First-principles data

Tl2PtCl6 (thallium platinum chloride) (space group Fm-3m), Ga at the Pt position, site fraction 1/4; r2SCAN+rVV10; calculated widest DOS gap near the Fermi level EF 1.638 eV; calculated gap between the highest occupied and lowest unoccupied levels 0.000 eV
InGaN2 (indium gallium nitride) (space group Cm), Ge at the In position (site 2 of 4), site fraction 1/8; HSE06; calculated widest DOS gap near the Fermi level EF 1.342 eV; calculated gap between the highest occupied and lowest unoccupied levels 0.000 eV; vs expt.: In0.5Ga0.5N (alloy, wurtzite, P63mc): band gap = 1.75 eV (film, 295 K, optical absorption)
Al4PAs3 (space group I-42m), neutral Al-on-P antisite, 64-atom cell; HSE06+SOC; calculated widest DOS gap near the Fermi level EF 0.403 eV; cell spin magnetic moment 1.994 μ_B; maximum atom-resolved spin moment 0.165 μ_B; largest orbital moment magnitude on any atom 0.079 μ_B
SnGa4S7 (tin gallium sulfide) (space group Pc), Cl at the S position (site 4 of 7), site fraction 1/14; r²SCAN; calculated widest DOS gap near the Fermi level EF 1.666 eV; calculated gap between the highest occupied and lowest unoccupied levels 0.000 eV; vs expt.: undoped SnGa4S7 (monoclinic, Pc): band gap = 3.1 eV
Cd2Hg3Zn2Te7 (cadmium mercury zinc telluride) (space group P1), Ga at the Hg position (site 3 of 3), site fraction 1/6; HSE06; calculated widest DOS gap near the Fermi level EF 0.695 eV; calculated gap between the highest occupied and lowest unoccupied levels 0.000 eV
CaSiF6 (space group Fm-3m), neutral Si vacancy, periodic cell with 32 atoms; r²SCAN; calculated widest DOS gap near the Fermi level EF 7.323 eV; calculated gap between the highest occupied and lowest unoccupied levels 0.000 eV
BaLaZnNbO6 (space group P1), F substituting for O (site 3 of 6), 1 in 24; HISS (remark: doubtful: the cells may differ in a second way, such as a distortion that only some of them made, so their differences needn't come from the stated change); calculated widest DOS gap near the Fermi level EF 3.174 eV; calculated gap between the highest occupied and lowest unoccupied levels 2.481 eV
La2W2O9 (lanthanum tungsten oxide) (space group P-1), Ba at the La position (site 2 of 2), site fraction 1/4; r2SCANh; calculated widest DOS gap near the Fermi level EF 2.475 eV; calculated gap between the highest occupied and lowest unoccupied levels 2.026 eV; cell spin magnetic moment 1 μ_B; maximum atom-resolved spin moment 0.571 μ_B
Cu2ZnSiS4 (space group Pmn21), Sb at the Zn position, site fraction 1/4; PBEsol (remark: doubtful); calculated widest DOS gap near the Fermi level EF 0.563 eV; vs expt.: undoped Cu2ZnSiS4 (orthorhombic wurtz-stannite, Pmn21): optical gap = 3.25 eV (optical band edge)
Ba2Cu2SSe2 (space group C2/m), neutral Se on the S site, periodic cell with 28 atoms; CAM-B3LYP; calculated widest DOS gap near the Fermi level EF 4.723 eV; calculated gap between the highest occupied and lowest unoccupied levels 4.723 eV
Ga2AlN3 (gallium aluminum nitride) (space group P31m), In at the Ga position (site 1 of 2), site fraction 1/12; DD-RSH-CAM; calculated widest DOS gap near the Fermi level EF 4.274 eV; calculated gap between the highest occupied and lowest unoccupied levels 4.274 eV; vs expt.: Ga2AlN3 (alloy, P63mc): band gap = 4.09 eV (film, photoluminescence peak)
In2Te3 (indium telluride) (space group I41md), Ga at the In position, site fraction 1/12; HSE06; calculated widest DOS gap near the Fermi level EF 2.023 eV; calculated gap between the highest occupied and lowest unoccupied levels 2.023 eV; vs expt.: undoped In2Te3 (α, F-43m): band gap = 1.2 eV (0 K)